Calculated properties

At the rVV10 level, Zr at the Hf position (site 3 of 4) in Hf4SnS7Se3 [P3m1] (substituted fraction x = 1/12) shows a calculated max. energy gap near EF of 0.462 eV and a calculated HOMO-LUMO gap of 0.462 eV. According to HSE06, a neutral O vacancy (site 4 of 4) in Zr2TiGeO8 [P1] (36-atom cell) has a calculated max. energy gap near EF of 3.197 eV and a calculated HOMO-LUMO gap of 1.633 eV. According to RS-DDH, In substituting for Ga in AgCd2GaTe4 [I-42m] (1 in 4) has a calculated max. energy gap near EF of 1.164 eV and a calculated HOMO-LUMO gap of 1.164 eV. At the HISS level, Se substituting for Si (site 1 of 2) in α-Si3N4 [P31c] (1 in 12) shows a calculated max. energy gap near EF of 4.232 eV and a calculated HOMO-LUMO gap of 4.232 eV. Experiment gives undoped Si3N4 (P31c) an optical gap of 5.6 eV (powder, diffuse reflectance edge). At the LDA level, a neutral Cl vacancy (site 2 of 3) in MoOCl3 [P21/c] (40-atom cell) shows a calculated max. energy gap near EF of 0.301 eV and a calculated HOMO-LUMO gap of 0.301 eV. According to HSE06@PBE, YAuO2 [P63/mmc] has a calculated max. energy gap near EF of 3.484 eV and a calculated HOMO-LUMO gap of 3.484 eV. At the PBEsol level, Ti at the Sb position in Ag5SbS4 [Cmc21] (substituted fraction x = 1/4) shows a calculated max. energy gap near EF of 0.313 eV and a calculated HOMO-LUMO gap of 0.313 eV. As measured, undoped Ag5SbS4 (stephanite, Cmc21) has a band gap of 1.62 eV (powder, diffuse reflectance spectroscopy). According to HSE06, P at the Te position (site 1 of 4) in Cd5Hg3Se4Te4 [Pm] (substituted fraction x = 1/8) has a calculated max. energy gap near EF of 0.474 eV and a calculated HOMO-LUMO gap of 0.000 eV. According to HSE06, Ru at the Mg position in wurtzite magnesium telluride (substituted fraction x = 1/18) has a calculated max. energy gap near EF of 1.166 eV, a calculated HOMO-LUMO gap of 1.166 eV, a net spin magnetization integrated over the cell of 2 μ_B and a max. atomic spin moment ms of 1.499 μ_B. In experiments on undoped MgTe (β, wurtzite, P63mc), the band gap is 3.49 eV (direct). At the HSE06 level, As substituting for N (site 6 of 6) in Sc2In3GaN6 [Cm] (1 in 24) shows a calculated max. energy gap near EF of 1.611 eV and a calculated HOMO-LUMO gap of 1.611 eV. At the DD-PBE0 level, a neutral Ba-site vacancy in BaAl2O4 (barium aluminate) [Ama2] (42-atom host supercell) shows a calculated max. energy gap near EF of 5.202 eV, a calculated HOMO-LUMO gap of 1.651 eV, a net spin magnetization integrated over the cell of 2 μ_B and a max. atomic spin moment ms of 0.528 μ_B. Experimentally, undoped BaAl2O4 (P63) has a band gap of 5.8 eV (approximate). At the LMBJ level, S at the Se position (site 2 of 3) in Cd3Se2Te [Fdd2] (substituted fraction x = 1/8) shows a calculated max. energy gap near EF of 1.804 eV and a calculated HOMO-LUMO gap of 1.804 eV.